rock-salt AgCl (Fm-3m): theory against experiment

Longitudinal speed of sound: calculated: GGA-PBEsol 3.381 km/s; revPBE 2.787 km/s; optB86b-vdW 3.3 km/s; SCAN 3.39 km/s; PET-OMAD-S (machine-learned potential) 3.297 km/s; vdW-DF-cx 3.31 km/s; r²SCAN 3.321 km/s; revPBE+D3 3.19 km/s; GGA-PBE 3.08 km/s; GFN1-xTB (tight binding) 3.703 km/s; LDA 3.627 km/s; r2SCAN+rVV10 3.42 km/s; SevenNet-0 (machine-learned potential) 2.817 km/s; MACE-MPA-0 (machine-learned potential) 3.028 km/s | experiment: 3.132 km/s (rock salt, 293 K, Hill average of single-crystal constants, ultrasonic pulse)
C44: calculated: revTPSS 2.3 GPa; HSE 7.6 GPa; r2SCAN0 7 GPa; PBE0 7.5 GPa; GFN1-xTB (tight binding) 2.36 GPa; GGA-PBE 6.18 GPa; BLYP 8.4 GPa; GGA-PBEsol 4.63 GPa; PET-OMat-S (machine-learned potential) 7.92 GPa; PET-OMAD-S (machine-learned potential) 4.71 GPa; r²SCAN 5.6 GPa; B3LYP 9.1 GPa; SevenNet-0 (machine-learned potential) 2.83 GPa; LDA 4.33 GPa | experiment: 6.2 GPa (295 K)
C11: calculated: RPBE 31.8 GPa; revPBE+D3 73.9 GPa; SevenNet-0 (machine-learned potential) 41.78 GPa; LDA 98.4 GPa; PBE0 55.9 GPa; r²SCAN 70.2 GPa; revPBE 36.96 GPa; r2SCAN+D3 78.6 GPa; optB86b-vdW 72.8 GPa; rev-vdW-DF2 70.4 GPa; HSE 53.9 GPa; PET-OMat-S (machine-learned potential) 51.87 GPa; GGA-PBEsol 78.02 GPa; vdW-DF-cx 77.2 GPa | experiment: 59.85 GPa (NaCl type, single crystal, 300 K, adiabatic); 60.1 GPa (NaCl type, single crystal, 298 K); 59.2 GPa (rock-salt, single crystal, 300 K)
Electron mass: calculated: PBEsol+D3 0.252 m_e; r2SCAN+rVV10 0.282 m_e; optB88-vdW 0.27 m_e; TASK 0.303 m_e; GFN1-xTB (tight binding) 0.739 m_e; PBEsol+D3(BJ) 0.252 m_e; WC+SOC 0.255 m_e; r²SCAN 0.286 m_e; PBE+D3 0.268 m_e; revPBE+D3(BJ) 0.284 m_e; GGA-PBE 0.27 m_e; GGA-PBEsol 0.254 m_e; rSCAN 0.276 m_e; LDA 0.247 m_e | experiment: 0.302 m_e; 0.41 m_e (polaron); 0.3988 m_e (cyclotron resonance)
Electronic dielectric constant: calculated: r2SCAN+D3 4.59; PBE0 4.06; BLYP 4.657; LDA 5.859; revPBE+D3 5.04; revPBE 4.65; GGA-PBE 4.98; HSE 4.09; r²SCAN 4.52; GGA-PBEsol 5.474; HSEsol 4.4; r2SCANh 4.22; r2SCAN, on the r2SCAN+rVV10 structure 4.6; RPBE 4.53 | experiment: 3.92 (298 K); 4 (square of refractive index); 4.01 (NaCl type)
Melting point: calculated: r²SCAN 503.9 K | experiment: 455 °C, or 728 K (face centered cubic)